Computed values

1. Zr8Pt2AgAu (space group I4/mmm): MACE-MPA-0 (machine-learned potential) volume 20 Å3/atom
2. MgBe4S2Se3 (space group R3m): DFT-r2SCAN volume 18 Å3/atom
3. Cd3HgTe4 (space group R3m, No. 160): Stillinger-Weber (force field) volume 34 Å3/atom
4. SnSi3 (space group R-3m, No. 166): DFT-HSE06 volume 23 Å3/atom
5. rubidium azide (space group R-3m, No. 166): DFT-PBEsol volume 23 Å3/atom
6. AuNCO (space group Cmcm, No. 63): r²SCAN+D4 volume 15 Å3/atom
7. Sr4ZnMg (space group P4/mmm, No. 123): r²SCAN+SOC volume 40 Å3/atom
8. Au4Si (space group Im-3m): DFT-PBEsol volume 19 Å3/atom
9. InGa3NP2As (space group Pmm2, No. 25): MACE-MPA-0 (machine-learned potential) volume 20 Å3/atom
10. SrN (space group C2/m): DFT-HSE06 volume 22 Å3/atom
11. gamma′-trinickel aluminide (space group Pm-3m, No. 221): DFT-HSE06 volume 11 Å3/atom
12. BaWS4 (space group I41/amd, No. 141): DFT-PBEsol volume 31 Å3/atom
13. LiRh2Mg (space group Fm-3m): optB86b-vdW volume 14 Å3/atom
14. SrAuAs (space group Cmcm, No. 63): DFT-PBEsol volume 25 Å3/atom
15. Cd6STe5 (space group C222, No. 21): r²SCAN+rVV10 volume 33 Å3/atom
16. open-framework silicon (Si24) (space group Cmcm, No. 63), -0.5% biaxial strain in the (010) plane: SevenNet-0 (machine-learned potential) volume 22 Å3/atom; vs lab value: unstrained Si (Fd-3m): volume = 20.02 Å³/atom (298 K, diffraction)
17. TiW2Ga (space group P4/mmm, No. 123): DFT-r2SCAN volume 16 Å3/atom
18. Cu2AlGaTe4 (space group I-4): DFT-PBEsol volume 27 Å3/atom
19. PtNi3Si2 (space group P4mm): DFT-r2SCAN volume 12 Å3/atom
20. Ag3Al5 (space group Cmm2, No. 35): PET-MAD-S 1.6 (machine-learned potential) volume 16 Å3/atom
21. Sr3VPO8 (space group R3m, No. 160), at 10 GPa: SOGGA volume 12 Å3/atom
22. BeCu2SiTe4 (space group I-4): PET-OMat-S (machine-learned potential) volume 25 Å3/atom
23. SrCaSb2O4Cl2 (space group Amm2, No. 38): DFT-r2SCAN volume 18 Å3/atom
24. TaMoN2 (space group P321, No. 150): r²SCAN+SOC volume 11 Å3/atom
25. HfZrMoRh (space group P4mm, No. 99): optB88-vdW volume 18 Å3/atom
26. RbK3SeSO6 (space group P3m1, No. 156): DFT-PBEsol volume 19 Å3/atom
27. ScInGaN3 (space group P3m1, No. 156): DFT-PBEsol volume 11 Å3/atom
28. ZrTi2ZnIn2 (space group I4/mmm, No. 139): DFT (LDA) volume 18 Å3/atom
29. I3F (space group Cmc21): HSE06+D3 volume 39 Å3/atom
30. Ba2AgCu (space group R3m, No. 160), -1% biaxial strain in the (11-20) plane: DFT-PBEsol volume 36 Å3/atom
31. GaAlNAs (space group P3m1), at 6 GPa: TM volume 16 Å3/atom
32. ScInW2O8 (space group P-3m1, No. 164): DFT-PBEsol volume 18 Å3/atom